PbAsO2Cl (P212121): theory against experiment

Volume. Calculations give 20.03 Å³/atom with r2SCAN. In the lab it is 19.56 Å³/atom (diffraction).